Formula; Space group; Case; Functional; Remark; Result; experiment
tetragonal NiGe; P4/nmm; Cu at the Ni position (Cu_Ni), substituted fraction x = 1/16; r²SCAN; -; density of states within about 0.4 eV of the Fermi level 0.357 states/eV per atom; -
(100)-oriented orthorhombic La₅P₄As surface; Immm; t_film = 8.5 Å; HISS+SOC; -; calculated band gap 0.78 eV; -
tetragonal CrBO₄; I4̄; -; HSE; doubtful; calculated widest gap near the Fermi level 2.438 eV; -
(010)-oriented monoclinic Ca₆S₅ surface; C2/m; t_film = 6.0 Å; WC; doubtful: it includes the strain energy of another functional's geometry; surface energy 1.02 J/m²; -
orthorhombic Ti₅GeSi₂; Ama2; neutral interstitial Si (Siᵢ), supercell of 32 atoms; r2SCAN+rVV10; -; density of states within about 0.4 eV of the Fermi level 0.620 states/eV per atom; -
(100)-oriented monoclinic Pd₅Sn surface; C2/m; t_film = 16.5 Å; OFR2; -; density of states within about 0.2 eV of the Fermi level 0.799 states/eV per atom; -
Co6Mg3AlSi2; Immm; -; LDA; -; volume 11.2 Å³ per atom; -
monoclinic Ni₈CuSn₂Sb; Cm; neutral Cu vacancy (V_Cu), pure-element reservoirs, 48-atom supercell; GGA-PBEsol; -; formation energy 0.39 eV; -
(010)-oriented monoclinic Ba₂Y₂O₅ surface; C2/m; t_film = 8.5 Å; LDA; -; ionization potential 3.47 eV; -
tetragonal ZnIn₂Se₄; I4₁/amd; Ag at the Zn position (Ag_Zn), substituted fraction x = 1/4; r2SCAN+rVV10; -; "calculated widest gap near the Fermi level 0.694 eV; calculated gap between filled and empty levels 0.000 eV"; undoped ZnIn2Se4 (phase not stated): band gap = 1.82 eV (one of three discrepant reported values)
orthorhombic Ca₂HfPt₇P₃; F222; Co at the Pt position (Co_Pt) (site 2 of 4), substituted fraction x = 1/14; GGA-PBEsol; -; substitution energy 0.85 eV; -
Hf2IrSi2; P4/mbm; (100) surface, 6.2 Å film; HSE; doubtful: it includes the strain energy of another functional's geometry; surface energy 2.32 J/m²; -
ZrAu₂Al₂; -; (100) film, thickness ~8 Å, In replacing the outermost Al atoms; r²SCAN; doubtful: the cells may differ in a second way, such as a distortion that only some of them made, so their differences needn't come from the stated change; density of states within about 0.2 eV of the Fermi level 0.510 states/eV per atom; -
(112̄0)-oriented rhombohedral BaPd₂Ga surface; R3̄m; t_film = 8.8 Å; optPBE-vdW; doubtful; density of states within about 0.2 eV of the Fermi level 0.531 states/eV per atom; -
trigonal Rb₂MgCrH₆; P3̄m1; -; HSE; -; formation energy -0.23 eV per atom; -
α-Pt₂Si; -; -; r²SCAN; -; "lattice constant a 3.944 Å; lattice constant c 5.959 Å"; a = 3.93, c = 5.91 Å (tetragonal)
monoclinic Y₆RhZn₅; C2/m; Ga at the Zn position (Ga_Zn) (next to 8 Y and 6 Zn), substituted fraction x = 1/15; PET-OMat-S (machine-learned potential); -; substitution energy -0.49 eV; -
(110)-oriented tetragonal Ta₄Ru₅Zn surface; P4/mmm; t_film = 8.9 Å; r²SCAN; -; "mean distance to the nearest neighbour 2.584 Å; distance between the film's outermost nuclei 7.174 Å; shortest distance between two atoms 2.474 Å"; -
W2Ir3Co3; P-6m2; Rh substituting for Ir, 16.7% Rh; GGA-PBEsol; -; "density of states within about 0.4 eV of the Fermi level 0.738 states/eV per atom; spin polarisation near the Fermi level 1.53 %; net spin moment of the cell 2.793 μB; largest spin moment on one atom 0.549 μB"; -
tetragonal BaRhPtIn₂; P4/nmm; neutral Ba vacancy (V_Ba), pure-element reservoirs, 30-atom supercell; LDA; doubtful: it includes the strain energy of another functional's geometry; formation energy 4.43 eV; -
Ca2CrNbO6; P21/c; (010) surface, 8.2 Å film; PET-OMat-S (machine-learned potential); not the ground state; surface energy 1.25 J/m²; -
LiScAs2O7; C2; F substituting for O (site 1 of 4), 1 in 21; r²SCAN; -; "lattice constant a 6.901 Å; lattice constant b 8.562 Å; lattice constant c 4.904 Å; mean distance from the doped site to its 2 nearest neighbours 1.959 Å; change in volume per atom 2.139 %"; -
orthorhombic SrLaCuS₃; Cmcm; -; HSE; -; calculated band gap 2.35 eV; SrLaCuS3 (alloy, Pnma): band gap = 1.86 eV (diffuse reflectance)
ZrVS2Se2; P2/m; sheet, 1 layer; PBEsol+DMFT; -; "largest lasting moment of a d shell in the paramagnet 1.064 μB; largest instantaneous moment of a d shell 1.958 μB; mass enhancement of the quasiparticles 1.870"; -
(010)-oriented orthorhombic Ti₃Ir₂NiIn₂Al surface; Amm2; t_film = 12.6 Å; r2SCAN-L; doubtful: it includes the strain energy of another functional's geometry; surface energy 1.70 J/m²; -
(112̄0)-oriented rhombohedral BaCoF₆ surface; R3̄m; t_film = 7.3 Å; HSE; -; surface energy 0.16 J/m²; -
tetragonal HfTiInAl; I4/mmm; -; HISS; -; "transverse speed of sound in a polycrystal 3.098 km/s; elastic Debye temperature 383.9 K"; -
trigonal CoAl₅; P3̄m1; Ge at the Al position (Ge_Al) (site 2 of 3), substituted fraction x = 1/20; PBEsol+DMFT; -; "largest lasting moment of a d shell in the paramagnet 0.318 μB; largest instantaneous moment of a d shell 1.369 μB"; -
(010)-oriented orthorhombic Y₃Sc₂InN₆ surface; Cmmm; t_film = 14.2 Å; GGA-PBEsol; -; surface energy 1.12 J/m²; -
B2 TiCo; Pm-3m; Ag substituting for Ti, 1 in 16; r²SCAN; -; "density of states within about 0.4 eV of the Fermi level 0.534 states/eV per atom; spin polarisation near the Fermi level 65.31 %; net spin moment of the cell 12.52 μB; largest spin moment on one atom 1.394 μB"; -
Ge2S2SeTe; Pm; -; rev-vdW-DF2; -; density of states within about 0.4 eV of the Fermi level 0.356 states/eV per atom; -
tetragonal NaTlCl₄; I4₁/a; -; HSE; -; calculated band gap 3.40 eV; -